Simulation summary

HSE06 predicts that CdSr₂O₃ (No. 71) has a cell volume per atom of 15.6 Å^3/atom.
r2SCAN predicts that MoRh2Al (P4/mmm) has a cell volume per atom of 13.8 Å^3/atom.
PBEsol predicts that Cu₅Ag₃ (No. 65) has a cell volume per atom of 13.5 Å^3/atom.
PBEsol gives CePdAl3 (I4mm) a cell volume per atom of 19.2 Å^3/atom.
r2SCAN predicts that Sc₄Te₃Se₃ (No. 5) has a cell volume per atom of 27.4 Å^3/atom.
vdW-DF3-opt1 predicts that La2CSe (R-3m) has a cell volume per atom of 24.1 Å^3/atom.
PBEsol gives V₃TiS₈ (No. 71) a cell volume per atom of 17.3 Å^3/atom.
PBEsol predicts that Ta₄Sr₃Ba₂O₁₅ (No. 156) has a cell volume per atom of 13.6 Å^3/atom.
PBEsol gives Hg2Tl4SeO (P2/m) a cell volume per atom of 27.0 Å^3/atom.
Experiment gives Tl2Te (C2/c) a volume of 32.68 Å³/atom (293 K, diffraction). PBEsol gives Tl2Te (P-3m1) a cell volume per atom of 33.7 Å^3/atom.
r2SCAN predicts that Ga₅NP₄ (No. 82) has a cell volume per atom of 18.1 Å^3/atom.
r²SCAN+SOC predicts that GaAuCa₂ (No. 38) has a cell volume per atom of 25.6 Å^3/atom.
r²SCAN+D3(BJ)-ATM predicts that SrBaCaNSb (Pmmm) has a cell volume per atom of 27.9 Å^3/atom.
Measurements on ThSi2 (P6/mmm) find a volume of 19.35 Å³/atom (diffraction). SevenNet-0 (machine-learned potential) gives AlB2-type thorium disilicide a cell volume per atom of 20.5 Å^3/atom.
SCAN+rVV10 predicts that MnMgSe₂ (No. 115) has a cell volume per atom of 25.5 Å^3/atom.
PBEsol predicts that Pb₃MgS₄ (No. 166) has a cell volume per atom of 23.6 Å^3/atom.
PET-OMat-S (machine-learned potential) predicts that Ba2SrCa (P4mm) has a cell volume per atom of 55.5 Å^3/atom.
Experimentally, ZnCu2Zr (Fm-3m) has a volume of 14.75 Å³/atom (diffraction). r²SCAN+D3(BJ) gives ZnCu₂Zr (No. 225) a cell volume per atom of 14.3 Å^3/atom.
r2SCAN gives Cu₅Ni₄ (No. 139) a cell volume per atom of 11.0 Å^3/atom.
PET-OMat-S (machine-learned potential) predicts that CoPt2Cu (P4/mmm) has a cell volume per atom of 13.7 Å^3/atom.
PET-OMat-S (machine-learned potential) predicts that NiZrSi (No. 129) has a cell volume per atom of 15.3 Å^3/atom.
r2SCAN predicts that PdCuCo₆ (No. 25) has a cell volume per atom of 11.4 Å^3/atom.
PBEsol predicts that Sc₂GeSe (No. 123) has a cell volume per atom of 19.9 Å^3/atom.
MS1 predicts that BiSc₂O₂ (No. 139) has a cell volume per atom of 17.4 Å^3/atom.